Calculated properties

## Nb3Al2Mo4 (P-3m1), -4.5% uniaxial strain along [1-100]
HSE results
volume: 16.0 Å³ per atom

## ZrMoNi<sub>2</sub>Ge<sub>4</sub> (P4mm)
GGA-PBEsol results
density of states within about 0.2 eV of the Fermi level: 0.687 states/eV per atom
spin polarisation near the Fermi level: -5.60 %
largest spin moment on one atom: 0.073 μB

## Co2In (P63/mmc)
GGA-PBEsol results
remark: without LO-TO splitting
highest zone-center phonon frequency: 272 cm⁻¹

## hexagonal cadmium sulfide
HSE results
mean electron effective mass: 0.17 electron masses
measured: electron mass = 0.21 m_e (hexagonal)

## CaLaMn<sub>4</sub>Ge<sub>4</sub> (P4/mmm)
PBEsol+SOC results
net magnetic moment: 0.78 μB per atom

## Fe<sub>5</sub>PdNi<sub>6</sub> (Immm)
LDA (VWN) results
theoretical band gap: 0.00 eV

## SC16 GaAs (Pa-3)
LDA results
remark: doubtful: it includes the strain energy of another functional's geometry
formation energy: -0.19 eV per atom
measured: GaAs (zincblende, F-43m): formation enthalpy = -74.1 kJ/mol, or -0.384 eV/atom (298.15 K)

## Ru<sub>3</sub>Ni (Imm2)
r²SCAN results
volume: 12.9 Å³ per atom

## 4H-GeC (P63mc), -4.5% uniaxial strain along [0001], other dimensions held
GGA-PBEsol results
theoretical band gap: 1.65 eV

## Mn<sub>3</sub>Al<sub>2</sub>Ge (Cmmm)
rVV10 results
formation energy: -0.16 eV per atom

## SrSnO3 (Imma), -2% biaxial strain in the (100) plane
HSE results
volume: 12.9 Å³ per atom
measured: unstrained SrSnO3 (Pnma): volume = 13.13 Å³/atom (diffraction)

## BaMn<sub>2</sub>F<sub>6</sub> (P-31m)
HSE results
largest spin moment on one atom: 4.641 μB

## Ti<sub>7</sub>Bi (I4/mmm)
GGA-PBEsol results
volume: 17.6 Å³ per atom

## TaSn<sub>2</sub>S<sub>6</sub> (R-3)
r²SCAN+D3(BJ) results
density: 4.984 g/cm³
mean distance to the nearest neighbour: 2.495 Å
lattice constant a: 6.341 Å
lattice constant c: 17.53 Å
mean distance from the Ta site to its 6 nearest neighbours: 2.468 Å

## FeNiCu2 (I-4m2)
HSE results
net magnetic moment: 1.02 μB per atom

## chlorotrifluoromethane (Cmc2<sub>1</sub>), P = 6 GPa
OFR2 results
theoretical band gap: 7.03 eV

## HfFe2Al (Fm-3m)
PBEsol+DMFT results
largest lasting moment of a d shell in the paramagnet: 0.451 μB
largest instantaneous moment of a d shell: 1.714 μB
mass enhancement of the quasiparticles: 1.535

## Rh<sub>5</sub>Pt<sub>4</sub> (I4/mmm), -0.75% [110] uniaxial strain
r²SCAN results
mean transverse strain: 0.264 %

## Mn<sub>5</sub>Ni (Amm2), +2% [010] uniaxial strain
BEEF-vdW results
density of states within about 0.2 eV of the Fermi level: 1.357 states/eV per atom

## Au<sub>3</sub>Al (I4/mmm)
r²SCAN-L results
reflectance at 589 nm: 69.80 %
refractive index at 589 nm: 1.747
extinction coefficient at 589 nm: 3.949
refractive index at 193 nm: 1.596
extinction coefficient at 193 nm: 1.653

## Zr<sub>4</sub>CN (I-4m2)
GGA-PBEsol results
volume: 16.5 Å³ per atom

## HfV2C2 (C2/m), C2/m order
v2-sregTM results
density of states within about 0.4 eV of the Fermi level: 0.552 states/eV per atom

## Ti<sub>4</sub>FeCo<sub>3</sub> (P4/mmm)
PET-OMat-S (machine-learned potential) results
volume: 13.1 Å³ per atom

## C<sub>7</sub>H<sub>3</sub>F<sub>2</sub>N (P2<sub>1</sub>/m)
HSE06+D3(BJ) results
remark: without LO-TO splitting
highest zone-center phonon frequency: 3255 cm⁻¹